Calculated properties

compound  space group  case  functional  result  measured
orthorhombic RuIrO<sub>4</sub>  Cmmm, #65  under uniaxial strain of +2% in the [010] direction  DFT (r2SCAN)  lattice constant a 6.477 Å; lattice constant b 6.359 Å; lattice constant c 3.127 Å; density 9.215 g/cm³; mean distance to the nearest neighbour 1.967 Å; shortest distance from Ru to its first shell of neighbours 1.972 Å  -
La3Rh4Ge4  Immm  -  DFT (r2SCAN)  lattice constant a 4.192 Å; lattice constant b 4.245 Å; lattice constant c 25.35 Å; density 8.237 g/cm³; mean distance to the nearest neighbour 2.672 Å; shortest distance from Ge to its first shell of neighbours 2.461 Å  a = 4.175, b = 4.241, c = 25.234 Å (X-ray diffraction, on the paper's own axes), density 8.32 g/cm³ (U3Ni4Si4 type)
CdHg4SeTe4  Imm2  -  DFT (r2SCAN)  lattice constant a 4.593 Å; lattice constant b 22.94 Å; lattice constant c 6.476 Å; density 7.320 g/cm³; mean distance to the nearest neighbour 2.772 Å; shortest distance from Cd to its first shell of neighbours 2.696 Å  -
BiHfCa2O6  R3  -  DFT (r2SCAN)  lattice constant a 5.743 Å; lattice constant c 14.69 Å; density 6.690 g/cm³; mean distance to the nearest neighbour 2.142 Å; shortest distance from Ca to its first shell of neighbours 2.319 Å; longest distance from Ca to its first shell of neighbours 2.471 Å  -
trigonal TaMoSi<sub>3</sub>C<sub>5</sub>  P3m1, #156  -  DFT (r2SCAN)  lattice constant a 3.147 Å; lattice constant c 13.51 Å; density 6.035 g/cm³; mean distance to the nearest neighbour 1.941 Å  -
monoclinic ordered In<sub>0.625</sub>Al<sub>0.125</sub>Ga<sub>0.25</sub>P<sub>0.125</sub>As<sub>0.875</sub>  Pm, #6  -1.5% biaxial strain parallel to (100)  hybrid DFT (HSE06)  lattice constant a 8.438 Å; lattice constant b 4.118 Å; lattice constant c 11.68 Å; density 5.301 g/cm³; mean distance to the nearest neighbour 2.519 Å; shortest distance from Ga to its first shell of neighbours 2.433 Å  -
monoclinic BeZnSi<sub>2</sub>P<sub>4</sub>  C2, #5  -  DFT (r2SCAN)  lattice constant a 7.409 Å; lattice constant b 10.35 Å; lattice constant c 5.240 Å; density 2.975 g/cm³; mean distance to the nearest neighbour 2.229 Å  -
cubic SrPbGe<sub>2</sub>O<sub>6</sub>  Fm-3m, #225  under uniaxial strain of -0.75% in the [111] direction  hybrid DFT (HSE06)  lattice constant a 7.623 Å; density 8.038 g/cm³; mean distance to the nearest neighbour 2.062 Å; shortest distance from O to its first shell of neighbours 1.906 Å; longest distance from O to its first shell of neighbours 1.906 Å; mean transverse strain 0.136 %  -
rhombohedral GaAl<sub>6</sub>Sb<sub>4</sub>As<sub>3</sub>  R3m, #160  +1.5% biaxial strain parallel to (0001)  hybrid DFT (HSE06)  lattice constant a 4.275 Å; lattice constant c 71.75 Å; density 4.138 g/cm³; mean distance to the nearest neighbour 2.555 Å; shortest distance from As to its first shell of neighbours 2.466 Å; longest distance from As to its first shell of neighbours 2.571 Å  -
Cs3SO4H  P-43m  +2% uniaxial strain along [111]  hybrid DFT (HSE06)  lattice constant a 6.032 Å; density 3.752 g/cm³; mean distance to the nearest neighbour 2.158 Å; shortest distance from O to its first shell of neighbours 1.476 Å; longest distance from O to its first shell of neighbours 1.476 Å; mean transverse strain -0.516 %  -
monoclinic TaNbMoS<sub>6</sub>  Cm, #8  -  r2SCAN+D3(BJ)  lattice constant a 12.20 Å; lattice constant b 3.357 Å; lattice constant c 9.782 Å; density 5.356 g/cm³; mean distance to the nearest neighbour 2.410 Å; β of the conventional cell 119.6 °  -
Rb2CuPo2  Ibam  +1% biaxial strain in the (001) plane  DFT (r2SCAN)  lattice constant a 7.693 Å; lattice constant b 15.05 Å; lattice constant c 7.073 Å; density 5.292 g/cm³; mean distance to the nearest neighbour 3.095 Å; shortest distance from Po to its first shell of neighbours 2.715 Å  -
triclinic Sb<sub>4</sub>O<sub>2</sub>S<sub>2</sub>TeSe  P1, #1  -  r2SCAN+D3(BJ)  lattice constant a 4.094 Å; lattice constant b 6.108 Å; lattice constant c 10.37 Å; density 5.521 g/cm³; mean distance to the nearest neighbour 2.331 Å  -
Hg4Zn2S3Te3  P3m1  at 1.5 GPa  DFT (r2SCAN)  lattice constant a 4.273 Å; lattice constant c 20.94 Å; density 7.082 g/cm³; mean distance to the nearest neighbour 2.500 Å; shortest distance from S to its first shell of neighbours 2.299 Å; longest distance from S to its first shell of neighbours 2.603 Å  -
monoclinic TiVN<sub>2</sub>  C2/m, #12  under uniaxial strain of -0.75% in the [001] direction  DFT (r2SCAN)  lattice constant a 9.740 Å; lattice constant b 2.955 Å; lattice constant c 5.152 Å; density 5.775 g/cm³; mean distance to the nearest neighbour 2.025 Å; shortest distance from Ti to its first shell of neighbours 2.018 Å  -
In6NSb2PAs2  Cm  -1.2% biaxial strain in the (001) plane  DFT (r2SCAN)  lattice constant a 15.76 Å; lattice constant b 4.192 Å; lattice constant c 10.23 Å; density 5.754 g/cm³; mean distance to the nearest neighbour 2.498 Å; shortest distance from Sb to its first shell of neighbours 2.750 Å  -
tetragonal Pd<sub>3</sub>Ni<sub>3</sub>GeSi<sub>5</sub>  P4mm, #99  under uniaxial strain of -3.6% in the [110] direction  DFT (r2SCAN)  lattice constant a 3.218 Å; lattice constant c 14.88 Å; density 7.639 g/cm³; mean distance to the nearest neighbour 2.357 Å; shortest distance from Ni to its first shell of neighbours 2.293 Å; longest distance from Ni to its first shell of neighbours 2.866 Å  -
rhombohedral Pb<sub>3</sub>CdS<sub>2</sub>Se<sub>2</sub>  R3m, #160  -1.5% biaxial strain parallel to (11-20)  hybrid DFT (HSE06)  lattice constant a 4.171 Å; lattice constant c 40.56 Å; density 7.675 g/cm³; mean distance to the nearest neighbour 2.873 Å; shortest distance from Pb to its first shell of neighbours 2.914 Å; longest distance from Pb to its first shell of neighbours 3.049 Å  -
rhombohedral Sn<sub>3</sub>Te<sub>4</sub>  R-3m, #166  -  rev-vdW-DF2  lattice constant a 4.310 Å; lattice constant c 42.03 Å; density 6.384 g/cm³; mean distance to the nearest neighbour 3.044 Å  -
Pb3Zn2Te5  R-3m  -  DFT (r2SCAN)  lattice constant a 4.359 Å; lattice constant c 54.70 Å; density 7.696 g/cm³; mean distance to the nearest neighbour 3.076 Å  -
monoclinic CrRh<sub>2</sub>Te<sub>4</sub>  C2/m, #12  -  DFT-PBEsol  lattice constant a 12.78 Å; lattice constant b 4.016 Å; lattice constant c 6.970 Å; density 8.402 g/cm³; mean distance to the nearest neighbour 2.656 Å; β of the conventional cell 121.9 °  -
NbNi2  P63/mmc  -1% biaxial strain in the (0001) plane  DFT (r2SCAN)  lattice constant a 4.713 Å; lattice constant c 7.806 Å; density 9.301 g/cm³; mean distance to the nearest neighbour 2.479 Å; shortest distance from Ni to its first shell of neighbours 2.335 Å; longest distance from Ni to its first shell of neighbours 2.386 Å  -
Pb3Te2Br2  C2/m  -1.5% biaxial strain in the (001) plane  DFT (r2SCAN)  lattice constant a 14.94 Å; lattice constant b 4.510 Å; lattice constant c 7.992 Å; density 6.582 g/cm³; mean distance to the nearest neighbour 3.086 Å; shortest distance from Pb to its first shell of neighbours 3.046 Å  -
cubic Ba<sub>4</sub>AsS<sub>3</sub>  Pm-3m, #221  +1.2% biaxial strain parallel to (111)  DFT (r2SCAN)  lattice constant a 6.513 Å; density 4.332 g/cm³; mean distance to the nearest neighbour 3.256 Å; shortest distance from Ba to its first shell of neighbours 3.256 Å; longest distance from Ba to its first shell of neighbours 3.256 Å; strain normal to the (111) plane -1.157 %  -